[HSE06] Nb4Li3 (P6/mmm, no. 191): softest optical mode frequency at q = 0 (negative if unstable) = -132.2 cm-1
[HSE06] LaV2O6 (C2/m, no. 12), under biaxial strain of +1.5% in the (010) plane: highest spin moment of any atom = 0.576 Bohr magnetons
[PET-OMat-S (machine-learned potential)] ZnTe (R3m): elastic modulus C44 = 17.11 GPa, VRH Poisson's ratio = 0.287, polycrystalline longitudinal sound velocity = 3.537 km/s, polycrystalline transverse sound velocity = 1.934 km/s, elastic Debye temperature θD = 207.7 K [measured: ZnTe (F-43m): Poisson's ratio = 0.3 (isotropic average of measured elastic constants), longitudinal speed of sound = 3.8 km/s (298 K); ZnTe (sphalerite, F-43m): Debye temperature = 226 K (0 K)]
[LDA] Sc3SnP2 (P6_3/mmc, no. 194): V/N = 19.6 Å^3/atom
[SevenNet-l3i5 (machine-learned potential)] Ca2MgGeN (P4/mmm, no. 123): G_VRH = 42.28 GPa, Hill-averaged Young's modulus = 105.0 GPa, elastic modulus C11 = 132.0 GPa, elastic modulus C12 = 22.15 GPa, elastic modulus C13 = 43.00 GPa, elastic modulus C33 = 129.1 GPa
[PBEsol] NiCu6Al7 (P2/m, no. 10): B0 = 137 GPa
[PBEsol] CoAu5Ga2Bi2 (P3m1): formation energy = 0.03 eV/atom
[SevenNet-0+D3(BJ) (machine-learned potential)] Sr2LuO3F (P4/nmm, no. 129): softest optical mode frequency at q = 0 (negative if unstable) = -86.87 cm-1
[RPA@r2SCAN] tetragonal BaTiO3 (P4mm): formation energy = -3.36 eV/atom [measured: formation enthalpy = -1659.8 kJ/mol (298 K)]
[LAK] Cd3HgTe4 (Fmm2): calculated energy band gap = 0.84 eV [measured: Cd0.75Hg0.25Te (alloy, F-43m): optical gap = 1.15 eV (film, electrodeposited as x = 0.72, annealed at 300 C with Hg loss, optical absorption)]
[vdW-DF-cx] CrPt2Sn (Fm-3m, no. 225) (remark: not the ground state): calculated energy band gap = 0.00 eV
[AM05] Nb3TiSi2Sn2 (P-3m1, no. 164), ordering with P-3m1 symmetry, 5% of pairs unlike (remark: doubtful: it includes the strain energy of another functional's geometry): relative energy vs. P3m1 ordering = 3.035 meV/atom
[r2SCAN] YInCu2Te4 (P2/m): cell length a = 7.087 Å, b = 4.312 Å, length of lattice vector c = 7.409 Å, density ρ = 6.196 g/cm³, average nearest-neighbor distance ⟨dNN⟩ = 2.684 Å, angle between the a and c axes of the conventional cell = 95.32 degrees
[SevenNet-0 (machine-learned potential)] BaIr2Ga5 (Immm, no. 71) (remark: without LO-TO splitting): highest optical phonon frequency at Γ = 252 cm-1
[r2SCAN] BeAg2SnTe4 (P1, no. 1): density ρ = 5.814 g/cm³, average nearest-neighbor distance ⟨dNN⟩ = 2.605 Å, cell length a = 7.641 Å, b = 7.689 Å, length of lattice vector c = 8.828 Å
[rev-vdW-DF2] Ac2SiCl2 (P-3m1): V/N = 31.1 Å^3/atom